Simulation summary

At the r²SCAN+rVV10 level, Ba2LaAg3O6 in P4/mmm (remark: doubtful: it includes the strain energy of another functional's geometry) shows an E_form of -1.87 eV/atom. According to DFT-PBEsol, V2RuCoSi2 in R-3m has an E_form of -0.14 eV/atom. At the DFT-PBEsol level, the nickel aluminum silicide Ni4AlSi in No. 187 shows an E_form of -0.55 eV/atom. Experiment gives RuO2 (P42/mnm) a formation enthalpy of -305.1 kJ/mol, or -1.054 eV/atom (298 K, Kubaschewski thermochemical tables). According to DFT-PBEsol, rutile-type RuO2 has an E_form of -1.11 eV/atom.